First-principles data

- orthorhombic W2MoS9 in Cmmm: PET-OMAD-S (machine-learned potential) lowest zone-center optical phonon frequency (negative if imaginary) -122.6 1/cm
- cubic RuTi in Pm-3m, lattice parameters set to RuAl values: PET-OMat-S (machine-learned potential) (remark: without LO-TO splitting) top zone-centre optical mode 258 1/cm
- monoclinic Mo2SSe2Te in Cm, under uniaxial strain of +2.4% in the [001] direction: r2SCAN+D3(BJ) directional harmonic mean hole mass ⟨1/mh*⟩⁻¹ 0.961 m0, E_strain 5.895 meV/atom, σ (uniaxial, tension positive) 3.810 GPa
- double perovskite Cs2KInF6, +3% [110]/[001] shear strain: mBJ electron band mass 0.86 m0
- CuAu-ordered In0.5Ga0.5P: DFT-PBE electron band mass 0.06 m0; vs observed: In0.5Ga0.5P (alloy, F-43m): electron mass = 0.092 m_e (film, optically detected cyclotron resonance)
- hexagonal AlB5As6 in P-6m2: SevenNet-l3i5+D3(BJ) (machine-learned potential) elastic tensor component C44 4.48 GPa, ν_VRH 0.299
- trigonal Sc2InGaO6 in P-3m1, (0001) biaxial strain, ε = +1.6%: MACE-MPA-0+D3(BJ) (machine-learned potential) E_strain 6.865 meV/atom, mean in-plane normal stress in the tension-positive convention 5.394 GPa
- wurtzite MgTe in P63mc: PBEsol+SOC average volume per atom 33.4 Å³ per atom; vs observed: volume = 32.42 Å³/atom (diffraction)
- Sr2Hg4CdSn in R-3m: PET-OMAD-S (machine-learned potential) Voigt–Reuss–Hill shear modulus 9.16 GPa, aggregate Young's modulus Y (VRH) 25.59 GPa, elastic tensor component C11 54.97 GPa, elastic tensor component C12 34.46 GPa, elastic tensor component C13 31.46 GPa, elastic tensor component C33 64.59 GPa
- rhombohedral VBO3 (vanadium borate) in R-3c, lattice parameters set to CrBO3 values: HSE03 net magnetic moment μ 0.40 μB/atom; vs observed: unstrained VBO3 (R-3c): saturation moment per atom = 0.362 μB (single crystal, static magnetisation)
- orthorhombic Li4BaMgSi2 in Pmm2, -3.6% (100) biaxial strain, out-of-plane dimension fixed: MACE-MPA-0 (machine-learned potential) (remark: doubtful: it relaxed to a cell whose proportions differ from the given one's by over 8%) E_strain 11.82 meV/atom, mean in-plane normal stress in the tension-positive convention -2.755 GPa
- monoclinic Ti2Nb3MoN6 in Cm: DFT-PBE average volume per atom 10.3 Å³ per atom
- Ti3Pd3GeSi2 in P-62m: AM05 calculated band gap 0.00 eV
- cubic Ba2CaIrO6 in Fm-3m: DFT-PBEsol (remark: not the ground state) net magnetic moment μ 0.25 μB/atom
- cubic NiW3 in Fm-3m: EAM (force field) bulk modulus B0 237 GPa
- trigonal SnSi11 in P3m1: GFN1-xTB (tight binding) average volume per atom 22.7 Å³ per atom